DFT results

When NiCoBaP2 in #119 is calculated with PBEsol, the DOS within ~0.2 eV of EF is 0.893 states/eV per atom, the DOS spin polarization near EF is -10.75 % and the max. atomic spin moment ms is 0.310 μ_B.

When PbMo3 in #223 is calculated with PBEsol, the enthalpy of formation is 0.39 eV atom⁻¹.

When Cu2InBS4 in I-4 is calculated with PBEsol, the transverse elastic wave velocity in the polycrystal is 2.864 km s⁻¹ and the θD from elastic constants is 371.1 K.

When AgMg2Sb in #225 is calculated with PBEsol (remark: without LO-TO splitting), the highest phonon wavenumber at q = 0 (without LO–TO splitting) is 196 cm^-1.

When RhLa2Se in #166 is calculated with r2SCAN+SOC, the V/N is 27.8 Å³ per atom.

We ran HSE06+D3(BJ) on CdGeSeTe in #156 and found that its calculated energy gap is 0.00 eV.

When Hf5GeN8 in #166 is calculated with r2SCAN (remark: doubtful), the orientationally averaged electronic relative permittivity εr,∞ is 8.173 and the long-wavelength index of refraction (isotropic average) is 2.859.

We ran RPA@r2SCAN on Na2RbH3 in #71 and found that its enthalpy of formation is -0.30 eV atom⁻¹.

We ran PET-OMat-S (machine-learned potential) on Ru2GeSn in #123 and found that its V/N is 15.5 Å³ per atom.

We ran TM on Na2RbH2F in #139 and found that its V/N is 17.6 Å³ per atom.

When InAl5N4As2 in R3 (+2.4% biaxial strain in the (0001) plane) is calculated with LDA, the ΔE vs. the undeformed cell is 13.79 meV per atom and the mean in-plane stress (negative in compression) is 5.789 GPa.

We ran rigid-ion Morse (force field) on rhombohedral TiBaO3 (under uniaxial strain of +0.75% in the [11-20] direction) (remark: doubtful) and found that its V/N is 12.9 Å³ per atom. In the lab, unstrained TiBaO3 (R3m) shows a volume of 12.84 Å³/atom (diffraction).

When Cu2AuIn in P4/mmm is calculated with HSE06, the DOS within ~0.2 eV of EF is 0.218 states/eV per atom and the Fermi velocity averaged over the Fermi surface is 13.18 10⁵ m/s.

We ran MS-B86bl on wurtzite GaP (biaxially strained by +1.5% in the (11-20) plane) and found that its ΔE vs. the undeformed cell is 6.370 meV per atom and its mean in-plane stress (negative in compression) is 3.071 GPa.

When SnCdK2S4 in #121 (external pressure of 4.5 GPa) is calculated with DSH, the calculated energy gap is 4.07 eV. As measured, SnCdK2S4 (monoclinic) at ambient pressure has a band gap of 2.2 eV.

We ran LDA on Sc4CSeS2 in #10 (remark: doubtful: it includes the strain energy of another functional's geometry) and found that its enthalpy of formation is -1.68 eV atom⁻¹.

When Zn2HgCdTe2Se2 in #3 is calculated with r2SCAN+D3(BJ)+SOC, the V/N is 28.1 Å³ per atom.

When PbSnRh10 in #12 (under uniaxial strain of +1% in the [100] direction) is calculated with r2SCAN (remark: without LO-TO splitting), the highest phonon wavenumber at q = 0 (without LO–TO splitting) is 221 cm^-1.

When Au2Ag3Ca in #44 is calculated with TPSS, the DOS within ~0.4 eV of EF is 0.377 states/eV per atom.

We ran WC on Ba3La in Fm-3m (remark: without LO-TO splitting) and found that its highest phonon wavenumber at q = 0 (without LO–TO splitting) is 79 cm^-1.

When ZnHf2N in #166 (biaxially strained by -2.4% in the (0001) plane) is calculated with PBEsol, the lowest zone-center optical phonon frequency (negative if imaginary) is 114.7 cm^-1.

We ran MS-B86bl on CuAuLaCa in #38 and found that its DOS within ~0.2 eV of EF is 0.714 states/eV per atom and its Fermi velocity averaged over the Fermi surface is 4.033 10⁵ m/s.

When Ti3Nb3W2Al4 in I4/mmm is calculated with MACE-MPA-0 (machine-learned potential), the V/N is 16.6 Å³ per atom.

When ZnO in P3m1 is calculated with HSE06, the calculated minimum vertical band gap is 2.437 eV. In experiments on ZnO (P63mc), the band gap is 3.3 eV (298 K).